DFT results

Q: What does r2SCAN give for FeNi4 (Immm) (+1.5% biaxial strain in the (100) plane) (remark: without LO-TO splitting)?
A: The top optical phonon is 265 cm-1.

Q: What does GFN1-xTB (tight binding) give for Ga3BP4 (P-4m2) (+0.75% biaxial strain in the (001) plane) (remark: without LO-TO splitting)?
A: The top optical phonon is 571 cm-1.

Task: estimate the r2SCAN result for rutile-type zirconia (P4_2/mnm, tetragonal) (remark: without LO-TO splitting).
Answer: top optical phonon 779 cm-1
As measured, ZrO2 (monoclinic, P21/c) has a highest zone-centre phonon of 753 cm⁻¹ (powder, Raman spectroscopy).

Task: estimate the PBEsol result for Ti4SiO (P2/m, monoclinic) (remark: without LO-TO splitting).
Answer: top optical phonon 637 cm-1

Task: estimate the LDA+U result for CsNaCdS2 (I-4m2, tetragonal) (remark: without LO-TO splitting).
Answer: top optical phonon 301 cm-1

Task: estimate the r2SCAN result for La2WN4 (Fddd, orthorhombic) (remark: without LO-TO splitting).
Answer: top optical phonon 914 cm-1

Q: What does r2SCAN give for Mg3Ga2O6 (R3m, rhombohedral) (remark: without LO-TO splitting)?
A: The top optical phonon is 706 cm-1.

Q: What does r2SCAN give for PdAu4Sn (C2/m, monoclinic) ((010) plane strained biaxially by +0.75%) (remark: without LO-TO splitting)?
A: The top optical phonon is 140 cm-1.

Task: estimate the r2SCAN result for Y2OSeF2 (R-3m) (remark: without LO-TO splitting).
Answer: top optical phonon 553 cm-1

Q: What does PBEsol give for YAgS2 (P3m1, trigonal) (remark: without LO-TO splitting)?
A: The top optical phonon is 321 cm-1.

Q: What does PBEsol give for Mn2InSn (P4/mmm, tetragonal) (remark: not the ground state; without LO-TO splitting)?
A: The top optical phonon is 216 cm-1.

Q: What does LDA give for VPd (P4/mmm, tetragonal) (remark: without LO-TO splitting)?
A: The top optical phonon is 245 cm-1.

Task: estimate the HISS result for VCu2 (Immm) (remark: without LO-TO splitting).
Answer: top optical phonon 269 cm-1

Task: estimate the PBEsol result for ordered Ba0.5Sr0.5Ga (P4/mmm, tetragonal) (remark: without LO-TO splitting).
Answer: top optical phonon 130 cm-1

Task: estimate the PET-MAD-S 1.6 (machine-learned potential) result for LiKAl2S4 (I-4, tetragonal) (remark: without LO-TO splitting).
Answer: top optical phonon 450 cm-1

Task: estimate the PET-MAD-S 1.6 (machine-learned potential) result for Zr2BTe (P6_3/mmc, hexagonal) (remark: without LO-TO splitting).
Answer: top optical phonon 520 cm-1

Task: estimate the r2SCAN result for AgCNS (R3m, rhombohedral) (uniaxially strained by +0.5% along [1-100]) (remark: without LO-TO splitting).
Answer: top optical phonon 2204 cm-1
Measurements on unstrained AgCNS (C2/c) find a highest zone-centre phonon of 2150 cm⁻¹ (powder, Raman).

Task: estimate the PBEsol result for wurtzite indium antimonide (P6_3mc, hexagonal) (remark: without LO-TO splitting).
Answer: top optical phonon 175 cm-1
Experiment gives InSb (zinc blende, F-43m) a highest zone-centre phonon of 180 cm⁻¹ (Raman spectroscopy).

Task: estimate the PBEsol result for ScHfPtZn (P4mm, tetragonal) (remark: without LO-TO splitting).
Answer: top optical phonon 241 cm-1

Q: What does revPBE0 give for PbSnSe2 (R3m) (remark: without LO-TO splitting)?
A: The top optical phonon is 171 cm-1.

Task: estimate the HISS result for RhPdZnAl (P4mm, tetragonal) (P = 6 GPa) (remark: without LO-TO splitting).
Answer: top optical phonon 358 cm-1

Task: estimate the HSE06 result for In3GaP3As (Amm2) (remark: without LO-TO splitting).
Answer: top optical phonon 341 cm-1

Q: What does rVV10 give for Sc2SeTe2 (R-3m) (+2.25% shear strain between [1-100] and [11-20]) (remark: without LO-TO splitting)?
A: The top optical phonon is 251 cm-1.

Task: estimate the PET-OMAD-S (machine-learned potential) result for BaAs (P-6m2, hexagonal) (constrained to the BaSb lattice) (remark: without LO-TO splitting).
Answer: top optical phonon 173 cm-1